First-principles data

triclinic C6H6KLiO7 [P-1]; r²SCAN+rVV10 shifted to the HSE06 gap; refractive index at long wavelengths: 1.60; electronic permittivity: 2.55; refractive index at 589 nm: 1.61; birefringence at long wavelengths: 0.123; birefringence at 589 nm: 0.130; Abbe number: 64
orthorhombic La5Bi4Se [Immm]; r²SCAN+rVV10; permittivity at 633 nm (ε1): 9.6; permittivity at 633 nm (ε2): 9.4
orthorhombic Sr2CuSbS5 [Cmc21]; r²SCAN shifted to the HSE06 gap; calculated onset above band gap: 0.10 eV; onset of direct absorption at 10 per μm: 0.57 eV; direct absorption at 589 nm: 23 per μm; efficiency of an ideal solar cell 0.5 μm thick by direct absorption: 9.8 %
orthorhombic CsLi2As [Pmmn]; r²SCAN+rVV10; mean Bader basin volume (Cs): 42.1 Å³; mean Bader basin volume (Li): 4.1 Å³; mean Bader basin volume (As): 55.1 Å³
orthorhombic Mg2Au2Zn [Immm]; r²SCAN; colour CIELAB (L*): 84; colour CIELAB (a*): 2; colour CIELAB (b*): -5; colour CIELAB (C*): 6
tetragonal Cu3GaS4 [I-42m]; r²SCAN; quadrupole coupling size (S): 7.77 MHz; highest NQR line (S): 3.90 MHz
Na2BaCeBr8 [P2/m]; HSE06; calculated band gap: 1.44 eV
tetragonal Mg3FePd12 [P4/mmm]; r²SCAN; electrons per atom (filled shells, Fe 3d): 6.3; band centre from the Fermi level (filled shells, Fe 3d): -3.99 eV; electrons per atom (filled shells, Pd 4d): 9.4; band centre from the Fermi level (filled shells, Pd 4d): -2.65 eV
monoclinic Na3Y2NpS6 [C2/m]; r²SCAN shifted to the HSE06 gap; refractive index at 589 nm (nearly perpendicular to the ab plane): 2.22; refractive index at 589 nm (at 27° from b): 2.46; refractive index at 589 nm (at 27° from a): 2.66
monoclinic CuSnF6 [C2/c]; r²SCAN; bulk modulus: 41 GPa
triclinic Ba8Au2Zn [P1]; r²SCAN; density: 4.86 g/cm³
rhombohedral Ti(SO4)2 [R3]; r²SCAN; distance to the next valence band: 0.00 eV
monoclinic PtGeO4 [C2/m]; r²SCAN+rVV10; electrons per atom (filled shells, O 2p): 4.8; band centre from the valence band top (filled shells, O 2p): -3.71 eV
triclinic C10H8AgN2O10V4 [P-1]; r²SCAN+rVV10; mean Bader charge (Ag): 0.62 e; mean Bader charge (V): 2.24 e; mean Bader charge (C): 0.21 e; mean Bader charge (O): -0.99 e; mean Bader charge (N): -1.31 e; mean Bader charge (H): 0.11 e
rhombohedral PtBi2Se [R-3m]; r²SCAN+rVV10; mean Bader basin volume (Pt): 24.7 Å³; mean Bader basin volume (Bi): 23.6 Å³; mean Bader basin volume (Se): 27.8 Å³
orthorhombic NbMo2Ge6 [C222]; r²SCAN; elastic constant (C44): 116 GPa; elastic constant (C55): 117 GPa; elastic constant (C66): 118 GPa
orthorhombic SrSi6N8 [Imm2]; r²SCAN; electron density of states mass: 2.1 m_e; effective density of conduction states at 300 K: 7.6e+19 per cm³; distance to the next conduction band: 1.21 eV; hole mass: 1.7 m_e; hole density of states mass: 3.7 m_e; effective density of valence states at 300 K: 1.8e+20 per cm³
hexagonal La2AuAl3 [P63/mmc]; r²SCAN; interband ε2 (0.5 eV): 76; interband ε2 (0.75 eV): 63; interband ε2 (1 eV): 45; interband ε2 (1.25 eV): 31; interband ε2 (1.5 eV): 27; interband ε2 (2 eV): 25
tetragonal Sc2Hf2Sn2C [I4/mmm]; r²SCAN; mean Bader charge (Sc): 1.53 e; mean Bader charge (Hf): 1.38 e; mean Bader charge (Sn): -1.77 e; mean Bader charge (C): -2.29 e
rhombohedral Sr3Pd7Pt2 [R-3m]; r²SCAN; nearest neighbours (Pd–Pt): 2.68 Å; nearest neighbours (Pd–Pd): 2.74 Å; nearest neighbours (Sr–Pd): 3.15 Å; nearest neighbours (Sr–Pt): 3.18 Å
hexagonal Y5Pb3 [P63/mcm]; r²SCAN; energy of formation: -0.74 eV/atom; vs measured: formation enthalpy -518.4 kJ/mol, or -0.6716 eV/atom (high-temperature direct synthesis calorimetry)
monoclinic Ca2CrSbO6 [P21/m]; r²SCAN+U; mean electron mass: 1.10 m_e
orthorhombic ZrPt4Zn3 [Pmma]; r²SCAN; nearest neighbours (Pt–Zn): 2.70 Å; nearest neighbours (Zr–Pt): 2.77 Å
cubic Pd3S4 [Fd-3m]; r²SCAN; colour CIELAB (L*): 82; colour CIELAB (a*): -4; colour CIELAB (b*): 18; colour CIELAB (C*): 18